We ran HSE12s on Pt3Ag2Cu (P-3m1) and found that its V/N is 15.2 Å^3/atom.
We ran GGA-PBEsol on rocksalt hafnium(III) nitride and found that its electronic DOS in a window of about ±0.2 eV centered on the Fermi energy is 0.299 states/eV per atom, its mean carrier speed at the Fermi energy is 11.05 10⁵ m/s, its direction-averaged ωp is 9.345 eV and its ρ × λ (directional average) is 6.425 10⁻¹⁶ Ω m². In experiments on HfN (Fm-3m), the plasma energy is 8.09 eV (film, 295 K, Drude-Lorentz fit to published optical spectra).
When Pd3FeZn2 (P4/mmm) (on the lattice of Pd3FeCu2) is calculated with HSE06 hybrid DFT (remark: doubtful: the run may have ended in a false, metastable or unconverged electronic or spin state; without LO-TO splitting), the highest optical phonon frequency at Γ is 236 1/cm.
When AgGeSeS2 (C2/m) is calculated with rVV10, the electronic DOS in a window of about ±0.2 eV centered on the Fermi energy is 0.572 states/eV per atom, the shear modulus (VRH average) is 11.88 GPa, the aggregate Young's modulus Y (VRH) is 31.50 GPa and the Poisson's ratio (Voigt–Reuss–Hill average) is 0.326.
When Pb2CdS3 (P-3m1) is calculated with GGA-PBEsol, the ΔEf is -0.53 eV per atom.
When Ba2ZnTeO6 (Fm-3m) is calculated with r2SCAN meta-GGA, the V/N is 13.5 Å^3/atom.
When CoNi3Fe2 (P2/m) is calculated with HSE06 hybrid DFT (remark: doubtful: the cell isn't fully relaxed), the ΔEf is -0.20 eV per atom.
We ran GGA-PBEsol on Ba2CdWO6 (I4/m) (remark: without LO-TO splitting) and found that its highest optical phonon frequency at Γ is 814 1/cm. In experiments on Ba2CdWO6 (Fm-3m), the highest zone-centre phonon is 845 cm⁻¹ (powder, Raman).
We ran SevenNet-l3i5 (machine-learned potential) on Zr3C2N (I4/mmm) and found that its shear modulus (VRH average) is 140.8 GPa, its aggregate Young's modulus Y (VRH) is 352.2 GPa, its C11 is 416.1 GPa, its C12 is 172.8 GPa, its C13 is 121.4 GPa and its C33 is 457.4 GPa.
We ran G0W0+BSE on hexagonal La2O3 (P-3m1) (+2.4% shear strain between [0001] and [11-20]) (remark: doubtful) and found that its binding energy Eb of the lowest-energy direct exciton is 0.531 eV and its 589 nm refractive index with excitonic contributions included is 2.176. In the lab, unstrained La2O3 (P-3m1) shows a refractive index of 2.03 (at 589 nm, only one index listed).
We ran MACE-MPA-0 (machine-learned potential) on YAuNi (Imma) and found that its shear modulus (VRH average) is 34.44 GPa, its aggregate Young's modulus Y (VRH) is 92.08 GPa, its Poisson's ratio (Voigt–Reuss–Hill average) is 0.337, its polycrystalline longitudinal elastic wave velocity vl is 3.676 km/s, its polycrystalline transverse sound velocity is 1.823 km/s and its elastic Debye temperature θD is 230.7 K.
When Zr3Ti3CuSe2 (P-62m) is calculated with SevenNet-0 (machine-learned potential) (remark: without LO-TO splitting), the highest optical phonon frequency at Γ is 211 1/cm.
When NbGe2 (niobium digermanide) (I4/mmm) (on the lattice of WGe2) is calculated with DFT-LDA, the frequency of the lowest Γ-point optical mode (negative values denote imaginary frequencies) is 190.3 1/cm.
We ran r2SCAN+D3(BJ) on RaMgPH (P3m1) (-1% biaxial strain in the (0001) plane) and found that its V/N is 22.2 Å^3/atom.
When CdTl4P4S (R3m) is calculated with DFT-LDA, the V/N is 26.1 Å^3/atom.
When CsRbS (F-43m) is calculated with MS2, the ΔEf is -1.13 eV per atom.